DFT results

At the DFT-r2SCAN level, the neutral V_Ba defect (site 1 of 4) in Ba₈SrPt₄ (P1̄, No. 2) (26-atom supercell) shows a DOS near E_F (about ±0.4 eV) of 0.690 states/eV per atom.

At the r²SCAN+rVV10 level, a CsScS₂(112̄0) slab (P6₃/mmc, No. 194) (thickness t = 9.6 Å) shows a surface energy γ of 0.60 J m-2.

At the HSEsol level, a Sr₂GdO₄(010) slab (Pbam, No. 55) (thickness t = 5.0 Å) shows a largest single-site spin moment (m_max) of 6.829 μB.

According to DFT-r2SCAN, the Ga_Zn defect in Y₆RhZn (C2/m, No. 12) (1 out of 4) has a DOS near E_F (about ±0.4 eV) of 1.157 states/eV per atom.

At the r²SCAN+SOC level, an InGaBP₃(010) slab (Cm, No. 8) (thickness t = 9.1 Å) (remark: doubtful: it includes the strain energy of another functional's geometry) shows a surface energy γ of 0.67 J m-2.

At the GW (G0W0@r²SCAN) level, S substituting for O (site 1 of 3) in LaScGeO5 (C2/c) (5% S) shows a calculated widest DOS gap near the Fermi level E_F of 4.835 eV and a calculated energy gap between occupied and unoccupied states of 4.835 eV.

According to DFT-HSE06, the neutral V_O defect (site 2 of 3) in ordered Sr₀.₇₅Ca₀.₂₅FeO₃ (P4/mmm, No. 123) (40-atom supercell) (remark: doubtful) has a total spin moment per cell of 34 μB.

According to DFT-r2SCAN, AgGaTe2 (P21/c) has a cell volume per atom of 30.1 A^3/atom. Experimentally, AgGaTe2 (I-42d) has a volume of 29.51 Å³/atom (diffraction).

At the DFT-PBEsol level, KSnH (Ama2) shows a min. optical phonon freq. at Γ (imag. as negative) of 42.21 cm⁻¹.

According to DFT-HSE06, the (11-20) surface of Ba2AuP (R3m) (9.1 Å film) has a calculated smallest valence-to-conduction band gap at the same k-point of 0.986 eV.

At the r²SCAN+rVV10 level, PdSn (P63/mmc) shows a heat of formation of -0.51 eV per atom.

According to DFT-PBEsol, a double perovskite La₂FeCoO₆(112̄0) slab (R3̄, No. 148) (thickness t = 8.2 Å) has a magnetization M of 0.52 μB per atom.

According to DFT (LDA), La₂Fe₂Al₂C (C2/m, No. 12) has a DOS near E_F (about ±0.2 eV) of 0.703 states/eV per atom.

At the PET-OMAD-S (machine-learned potential) level, a neutral Ru-on-La antisite in La2RuPd (Fm-3m) (32-atom cell, from the pure elements) shows an E_f of 2.78 eV.

At the PBE0 level, Mg substituting for Al (site 2 of 4) in kyanite (Al2SiO5) (P-1) (1 in 8) (remark: doubtful: the moment doesn't fit the electron count, so bands are partly filled on this k-mesh) shows a calculated widest DOS gap near the Fermi level E_F of 7.297 eV, a calculated energy gap between occupied and unoccupied states of 0.000 eV, a total spin moment per cell of 0.500 μB and a largest single-site spin moment (m_max) of 0.145 μB. In the lab, undoped Al2SiO5 (kyanite, P-1) shows a band gap of 9.4 eV (300 K, normal-incidence specular reflectance).

At the DFT-r2SCAN level, the Cd_Sc defect in UScS₃ (Cmcm, No. 63) (1 out of 6) shows a DOS near E_F (about ±0.4 eV) of 0.544 states/eV per atom, a DOS spin polarization near E_F of 91.97 %, a total spin moment per cell of 16.85 μB and a largest single-site spin moment (m_max) of 2.458 μB.

According to DFT-HSE06, Cs₂KMoBr₆ (Fm3̄m, No. 225) has a hole effective mass (harmonic mean over directions) of 2.853 m_0 and a largest single-site spin moment (m_max) of 2.556 μB.

According to DFT-HSE06, a Pb₃Zn₂S₅(010) slab (C2/m, No. 12) (thickness t = 6.1 Å) has an average nearest-neighbour interatomic distance of 2.419 Å, a geometric slab thickness excluding atomic radii of 4.354 Å and a minimum atomic pair distance r_min of 2.200 Å.

According to DFT-r2SCAN, Ag2HgSiSe3Te (Cm) has a heat of formation of -0.27 eV per atom.

At the optB88-vdW level, a TlAsTe₂(112̄0) slab (R3m, No. 160) (thickness t = 6.2 Å) shows an ionization potential (IP) of 4.79 eV.

According to DFT-PBEsol, the Cd_In defect (site 2 of 2) in In₃Ga₂AlAs₆ (P2, No. 3) (1 out of 6) has a calculated energy gap between occupied and unoccupied states of 0.000 eV.

According to rSCAN, the neutral Znᵢ defect in ordered ZnSe₀.₂₅Te₀.₇₅ (P3m1, No. 156) (32-atom supercell) (remark: doubtful) has a total spin moment per cell of 0.111 μB and a largest single-site spin moment (m_max) of 0.031 μB.

At the HISS+SOC level, a (001) slab of marrite (AgPbAsS₃) (thickness t = 3.6 Å) shows a calculated smallest valence-to-conduction band gap at the same k-point of 2.716 eV.

According to PET-OMat-S (machine-learned potential), the neutral V_H defect (site 2 of 3) in LiH₃Se₂O₆ (P1, No. 1) (72-site supercell, all Δμ = 0 relative to the elemental phases) has an E_f of 2.03 eV.

According to DFT-PBEsol, Sc₂In₃AlN₆ (P31m, No. 157) has a C13 of 105.6 GPa, a C33 of 206.1 GPa, a C44 of 53.97 GPa, an optical transition energy (median) of 5.597 eV and a polycrystalline Poisson's ratio ν (Hill average) of 0.336.

At the DFT-HSE06 level, the Se_Te defect in a sheet of tungsten telluride (WTe₂) (x_Se = 4.17%) (remark: doubtful) shows a calculated widest DOS gap near the Fermi level E_F of 1.555 eV and a calculated energy gap between occupied and unoccupied states of 1.555 eV.

According to DFT-HSE06, a BaNbRhO₆(112̄0) slab (P312, No. 149) (thickness t = 7.9 Å) has a largest single-site spin moment (m_max) of 0.381 μB.

At the DFT (LDA) level, the (11-20) surface of SrAlSiH (P3m1) (16.8 Å film) (remark: doubtful: it includes the strain energy of another functional's geometry) shows a surface energy γ of 1.12 J m-2.

At the DFT-r2SCAN level, RuPt (P4/nmm, No. 129) shows a heat of formation of -0.04 eV per atom.

According to DFT-r2SCAN, the neutral V_P defect (next to 1 Al and 3 In) in ordered In₀.₂₅Al₀.₇₅P₀.₇₅As₀.₂₅ (R3m, No. 160) (32-atom supercell) has an avg. 1NN radial relaxation around the defect (+ outward, − inward) of -0.175 Å and a max. displacement of host atoms of 0.298 Å.

According to HSE03, Pd4Se3S5 (P3m1) (remark: doubtful: it includes the strain energy of another functional's geometry) has an alloy formation enthalpy from the P3̄m1 parent compounds PdSe₂ and PdS₂ of 5.785 meV per atom.

At the DFT-PBEsol level, KMnSbI₆ (P312, No. 149) shows a min. optical phonon freq. at Γ (imag. as negative) of 19.88 cm⁻¹.